1. LiAg7 (space group Fm-3m): GFN1-xTB (tight binding) volume 18 Å³ per atom
2. Y₂Sc₃N₅ (space group R-3m), -2% uniaxial strain along [0001]: PET-OMAD-S (machine-learned potential) volume 12 Å³ per atom
3. NaNbO3 (space group R3c), +2.4% biaxial strain in the (0001) plane: WC volume 12 Å³ per atom [experiment: unstrained NaNbO3 (R3c): volume 11.93 Å³/atom (84 K, diffraction)]
4. wurtzite InAs (space group P63mc), -2% biaxial strain in the (0001) plane: PET-OMat-S+D3(BJ) (machine-learned potential) volume 28 Å³ per atom [experiment: unstrained InAs (F-43m): volume 27.79 Å³/atom (diffraction)]
5. LiPdGa2 (space group Fm-3m), at 15 GPa: DFT-LDA volume 12 Å³ per atom [experiment: LiPdGa2 (Fm-3m) at ambient pressure: volume 13.87 Å³/atom (diffraction)]
6. HgBeS₂ (space group P6₃mc): PET-OMAD-S (machine-learned potential) volume 19 Å³ per atom
7. Ti₄CoNiCu₂ (space group P4mm): GGA-PBE volume 14 Å³ per atom
8. HfZr₂TiO₈ (space group Cm), -1.2% uniaxial strain along [100]: SevenNet-0 (machine-learned potential) volume 14 Å³ per atom